{"compound": "Ag", "space_group": "R-3m", "method": "PET-OMAD-S (machine-learned potential)", "energy relative to the bcc structure [meV/atom]": -29.48}
{"compound": "SrInSn", "space_group": "P63/mmc", "method": "DFT-r2SCAN", "density [g/cm³]": 5.622, "mean distance to the nearest neighbour [Å]": 3.076, "lattice constant a [Å]": 4.817, "lattice constant c [Å]": 18.88, "mean distance from the In site to its 7 nearest neighbours [Å]": 3.152}
{"compound": "Nb1 O4 Sb1", "space_group": "P4/mmm", "method": "DFT-r2SCAN", "remark": "doubtful", "density of states within about 0.2 eV of the Fermi level [states/eV per atom]": 0.285}
{"compound": "Co1 Cu1 Ge1 Si1", "space_group": "Pm", "system": "+1.6% [010] uniaxial strain", "method": "DFT-r2SCAN", "density of states within about 0.2 eV of the Fermi level [states/eV per atom]": 0.323}
{"compound": "B2 FeRh", "space_group": "Pm-3m", "system": "-4.5% biaxial strain in the (001) plane", "lab value": "unstrained FeRh (Pm-3m): volume 13.41 Å³/atom (diffraction)", "method": "PET-OMat-S (machine-learned potential)", "volume [Å³ per atom]": 13}
{"compound": "rutile RuO2", "system": "6 GPa", "method": "GFN1-xTB (tight binding)", "lowest optical phonon at the zone centre (negative if imaginary) [cm⁻¹]": 154.4}
{"compound": "CuAu-ordered GaSb0.5As0.5", "space_group": "P-4m2", "method": "DFT-r2SCAN", "elastic constant C33 [GPa]": 113.7, "elastic constant C44 [GPa]": 48.71, "Poisson's ratio (Hill average)": 0.234, "Vickers hardness (empirical estimate) [GPa]": 6.209, "longitudinal speed of sound in a polycrystal [km/s]": 4.672, "transverse speed of sound in a polycrystal [km/s]": 2.754}
{"compound": "Ge2PBr", "system": "sheet, +2% biaxial strain in its plane", "method": "PBE+D2", "ionization potential [eV]": 5.4}
{"compound": "As2 Ge1 Mg1", "space_group": "Pna21", "method": "SevenNet-l3i5 (machine-learned potential)", "volume [Å³ per atom]": 26}
{"compound": "Cd1 Cl2", "space_group": "R-3m", "system": "(0001) in-plane biaxial strain of +0.75%", "method": "rev-vdW-DF2", "lowest optical phonon at the zone centre (negative if imaginary) [cm⁻¹]": 127.0}
{"compound": "thenardite (Na2SO4)", "method": "DFT-HSE06", "calculated smallest direct gap [eV]": 7.028}
{"compound": "NaSi2N3", "space_group": "Cmc21", "method": "PBE+D3(BJ)", "calculated smallest direct gap [eV]": 4.471}